First-principles data

cubic perovskite RbZnF3 (space group Pm-3m); r²SCAN; cell volume per atom 13.9 A^3/atom; vs expt.: RbZnF3 (P63/mmc): volume = 14.50 Å³/atom (diffraction)